DFT results

When TiMnO3 (R3c) (at 10 GPa) is calculated with rSCAN, the highest spin magnetic moment among all atomic sites is 4.033 μ_B. Experimentally, TiMnO3 (R3c) at ambient pressure has an ordered moment of 3.9 μB (for Mn, 2 K, neutron diffraction).
We ran DFT (PBEsol) on plutonium triiodide (P63/m, #176) and found that its highest spin magnetic moment among all atomic sites is 5.142 μ_B.
When LuFe2CoC (P4/mmm) is calculated with rVV10 (remark: doubtful: the result may owe much to the strain of another method's geometry), the highest spin magnetic moment among all atomic sites is 1.071 μ_B.
When CsErS2 (P63/mmc) is calculated with DFT (PBEsol) (remark: not the ground state), the highest spin magnetic moment among all atomic sites is 2.780 μ_B.
When NiAgMn3 (Cm, #8) is calculated with DFT (PBEsol), the highest spin magnetic moment among all atomic sites is 3.272 μ_B.
When BaCoC2O6 (R-3m, #166) (magnetic moments reversed on every other (10-10) plane) is calculated with HSE12s, the highest spin magnetic moment among all atomic sites is 2.759 μ_B.
When CoFeBi2O8 (Cmmm) is calculated with optPBE-vdW (remark: doubtful: the result may owe much to the strain of another method's geometry), the highest spin magnetic moment among all atomic sites is 1.806 μ_B.
When Li3CeSb2 (P-3m1, #164) is calculated with WC, the highest spin magnetic moment among all atomic sites is 0.804 μ_B.
We ran PBEsol+SOC on ErOF (Cmme) and found that its highest spin magnetic moment among all atomic sites is 2.721 μ_B and its largest orbital moment magnitude on any atom is 3.083 μ_B.
When SrBiFeNbO6 (R3, #146) (-2.25% (0001) biaxial strain, out-of-plane dimension fixed) is calculated with DFT (r2SCAN), the highest spin magnetic moment among all atomic sites is 3.529 μ_B, the ΔE vs. the undeformed cell is 13.19 meV per atom and the average in-plane stress (tensile positive) is -7.473 GPa.
We ran hybrid DFT (HSE06) on inverse trirutile WV2O6 (uniaxially strained by +0.75% along [100]) and found that its highest spin magnetic moment among all atomic sites is 1.629 μ_B. In the lab, unstrained WV2O6 (P42/mnm) shows an ordered moment of 0.9 μB (for V, neutron powder diffraction).
When SrVF6 (R-3m, #166) is calculated with ωB97X, the highest spin magnetic moment among all atomic sites is 0.941 μ_B.